{"compound": "Mo4SSeTe6", "space_group": "Pm, No. 6", "system": "uniaxial [010] strain of +1%", "method": "r²SCAN+D3(BJ)", "atomic volume [Å^3/atom]": 23.8}
{"compound": "ordered Si0.5Ge0.2Sn0.3", "space_group": "Cm, No. 8", "system": "biaxially strained by +3% in the (001) plane", "method": "DFT-LDA", "E_strain [meV/atom]": 16.66, "mean in-plane normal stress in the tension-positive convention [GPa]": 3.666}
{"compound": "BaSrRu2O6", "space_group": "P4/mmm", "system": "-3% biaxial strain in the (001) plane", "method": "WC", "density of states N(E) averaged over approximately EF ± 0.2 eV [states/eV per atom]": 0.729}
{"compound": "half-Heusler TaFeSb", "space_group": "F-43m", "system": "+0.5% biaxial strain in the (001) plane", "measured": "unstrained TaFeSb (F-43m): band gap = 0.53 eV (room-temperature FTIR reflectance)", "method": "HSE06 hybrid DFT", "remark": "doubtful: the differences between the cells may be largely numerical noise or rounding", "computed band gap [eV]": 1.60}
{"compound": "HfN", "space_group": "P63/mmc, No. 194", "method": "DFT-LDA", "remark": "doubtful", "mean Fermi velocity ⟨vF⟩ [10⁵ m/s]": 5.226}
{"compound": "AuCu3", "space_group": "P-6m2, No. 187", "measured": "AuCu3 (phase not stated): formation enthalpy = -0.0742 eV/atom (298.15 K)", "method": "MACE-MPA-0 (machine-learned potential)", "formation energy per atom [eV atom⁻¹]": 0.07}
{"compound": "Ca3VO4", "space_group": "Pm-3m, No. 221", "method": "DFT (PBEsol)", "Debye temperature ΘD from the average sound velocity [K]": 675.0}
{"compound": "AlBSb2", "space_group": "C2/m, No. 12", "method": "rVV10", "formation energy per atom [eV atom⁻¹]": 0.24}
{"compound": "HfSi5N8", "space_group": "Pm", "method": "GFN1-xTB (tight binding)", "hole effective mass (harmonic mean over directions) [m_0]": 2.451}
{"compound": "Ga2S3", "system": "sheet", "method": "DFT-LDA", "VBM depth below vacuum [eV]": 6.51}
{"compound": "NbS2", "space_group": "P-3m1, No. 164", "measured": "NbS2 (P-3m1): a = 3.42, c = 5.938 Å (film, 293 K, synchrotron powder XRD); NbS2 (rhombohedral, R3m): density = 4.4 g/cm³ (298 K)", "method": "PBE+D3(BJ)", "density ρ [g/cm^3]": 4.765, "average nearest-neighbour interatomic distance [Å]": 2.469, "a [Å]": 3.320, "unit-cell parameter c [Å]": 5.732, "S-site bond length averaged over the 3 nearest neighbours [Å]": 2.469}
{"compound": "ordered Sn0.125Si0.375Ge0.5", "space_group": "Amm2, No. 38", "system": "P = 2 GPa", "method": "DFT (PBE)", "maximum first-shell bond length around germanium [Å]": 2.587, "volumetric strain [%]": -2.922}
{"compound": "Mn3Al", "space_group": "I4/mmm, No. 139", "system": "biaxially strained by +2% in the (001) plane", "method": "r2SCAN meta-GGA", "remark": "doubtful", "E_strain [meV/atom]": 5.050, "mean in-plane normal stress in the tension-positive convention [GPa]": 3.100}
{"compound": "Ta2O5", "space_group": "Pbam, No. 55", "system": "biaxially strained by +2.4% in the (010) plane", "measured": "unstrained Ta2O5 (Amm2): band gap = 4.0 eV (powder, diffuse reflectance)", "method": "HSE06@PBE", "computed minimum direct band gap [eV]": 4.781}
{"compound": "Mn2P2O7", "space_group": "P21/c, No. 14", "method": "r2SCAN meta-GGA", "remark": "not the ground state", "net spin moment [μB/atom]": 0.91}
{"compound": "HfSn3O8", "space_group": "I-42m, No. 121", "system": "P = 2.5 GPa", "method": "DFT (PBEsol)", "hole effective mass (harmonic mean over directions) [m_0]": 2.005}